Simulation summary

Al2S3 [Imm2]
functional: r2SCAN meta-GGA
lowest optical phonon at the zone centre (negative if imaginary): 99.12 cm⁻¹
mean lattice thermal conductivity at 300 K: 19.28 W/(m K)
mean lattice thermal conductivity at 300 K with a single isotope of each element: 19.57 W/(m K)

TiRu2RhAl2 [Cmmm]
functional: HSE06 hybrid DFT
lowest optical phonon at the zone centre (negative if imaginary): 143.2 cm⁻¹

YW2Si2C [P4/mmm]
functional: HISS
density of states within about 0.2 eV of the Fermi level: 0.251 states/eV per atom

ordered Sn0.125Si0.875 [P3m1], +3.6% biaxial strain in (0001), no Poisson relaxation
functional: r2SCAN meta-GGA
mean distance to the nearest neighbour: 2.421 Å
shortest distance from Sn to its first shell of neighbours: 2.549 Å
longest distance from Sn to its first shell of neighbours: 2.631 Å

PdSe2 [Pa-3], +2.25% biaxial strain in the (001) plane
functional: PET-OMAD-S (machine-learned potential)
volume: 19.7 Å³ per atom
experimental value: unstrained PdSe2 (Pbca): volume = 21.20 Å³/atom (diffraction)

Y7InO12 [Pm]
functional: DFT-LDA
remark: doubtful: it includes the strain energy of another functional's geometry
formation energy: -3.63 eV per atom

BeCu2GeSe3S [Cm]
functional: r²SCAN+rVV10
energy of mixing from BeCu2GeS4 and BeCu2GeSe4 in the I-42m structure: 3.672 meV/atom

Mg2La3Sn [Cmmm]
functional: HSE06 hybrid DFT
calculated band gap: 0.00 eV

Rb2AgRhH6 [P-3m1]
functional: PBEsol+DMFT
largest lasting moment of a d shell in the paramagnet: 0.021 μB
largest instantaneous moment of a d shell: 1.069 μB

MgZrIrTl [F-43m]
functional: evGW0@r²SCAN
calculated smallest direct gap: 1.126 eV

gallium(III) phosphide [P42/mnm]
functional: DD-r²SCANH
calculated band gap: 1.93 eV
experimental value: GaP (phase not stated): band gap = 2.3 eV (indirect, approximate)

Rb2AsCl5 [I4mm]
functional: HSE06 hybrid DFT
calculated band gap: 4.15 eV

WMo2CoRu [Fmm2]
functional: SevenNet-l3i5 (machine-learned potential)
remark: doubtful: the cell and its end members may not have kept one structure
energy of mixing from WMo2Co2 and WMo2Ru2 in the I4mm structure: -12.83 meV/atom

YSbO3 [R3m]
functional: HSE06 hybrid DFT
volume: 17.8 Å³ per atom

AuAs3O8 [C2/m]
functional: DFT (PBEsol)
remark: doubtful: two programs disagree under PBEsol
volume: 14.6 Å³ per atom

Sc2TaAsO8 [Cmmm]
functional: r2SCAN meta-GGA
volume: 11.2 Å³ per atom

Hg2V2O7 [C2/m]
functional: M08-SO
calculated band gap: 6.18 eV

SiWO5 [Amm2]
functional: r2SCAN meta-GGA
density: 6.058 g/cm³
mean distance to the nearest neighbour: 1.811 Å
lattice constant a: 3.647 Å
lattice constant b: 3.666 Å
lattice constant c: 11.97 Å
mean distance from the Si site to its 5 nearest neighbours: 1.823 Å

Sr3CuAg2As3 [R32], biaxially strained by -1% in the (10-10) plane
functional: DFT (PBEsol)
remark: without LO-TO splitting
highest zone-center phonon frequency: 230 cm⁻¹

Cs4BeBi2 [R-3m]
functional: DFT (PBEsol)
lowest optical phonon at the zone centre (negative if imaginary): 20.06 cm⁻¹

monoclinic arsenic(III) telluride, biaxially strained by +2% in the (001) plane
functional: rVV10
energy relative to the unstrained cell: 3.959 meV/atom
mean in-plane stress, positive in tension: 1.002 GPa

ScAuC2 [Amm2]
functional: DFT (PBEsol)
density of states within about 0.2 eV of the Fermi level: 0.360 states/eV per atom
mean Fermi velocity: 4.018 10⁵ m/s
Drude plasma energy (mean over directions): 3.699 eV
resistivity times mean free path, ρλ (mean over directions): 16.91 10⁻¹⁶ Ω m²

InGa2P2Sb [Cm]
functional: DFT (PBEsol)
volume: 24.6 Å³ per atom

2H-NbS2 [P63/mmc], +3% uniaxial strain along [11-20]
functional: r²SCAN+D3(BJ)
density of states within about 0.2 eV of the Fermi level: 0.909 states/eV per atom
energy relative to the unstrained cell: 8.242 meV/atom
uniaxial stress, positive in tension: 4.403 GPa

K3CuO2 [Ibam]
functional: SevenNet-l3i5 (machine-learned potential)
formation energy: -0.99 eV per atom

HfNi5 [Cmmm]
functional: PET-OMAD-S (machine-learned potential)
remark: without LO-TO splitting
highest zone-center phonon frequency: 265 cm⁻¹

YNiRh [P-6m2]
functional: DFT-LDA
formation energy: -0.53 eV per atom

Cd2Al2Se3Te2 [P-3m1], with the lattice vectors of Mg2Al2Se3Te2
functional: vdW-DF3-opt2
calculated band gap: 0.79 eV

CsCoS2 [Immm], uniaxially strained by -3.6% along [001]
functional: MACE-MPA-0 (machine-learned potential)
remark: doubtful: it relaxed to a cell whose proportions differ from the given one's by over 8%
volume: 27.4 Å³ per atom

Al6PAs4Sb [P3m1]
functional: PET-OMAD-S (machine-learned potential)
bulk modulus: 66 GPa

L12 TiAl3 [Pm-3m]
functional: MEAM (force field)
lowest optical phonon at the zone centre (negative if imaginary): 224.1 cm⁻¹

3R-MoS2 [R3m], +3.6% shear strain between [1-100] and [0001]
functional: GFN1-xTB (tight binding)
remark: doubtful: it relaxed to a cell whose proportions differ from the given one's by over 8%; without LO-TO splitting
highest zone-center phonon frequency: 403 cm⁻¹
experimental value: unstrained MoS2 (P63/mmc): highest zone-centre phonon = 470 cm⁻¹ (300 K, infrared reflectivity)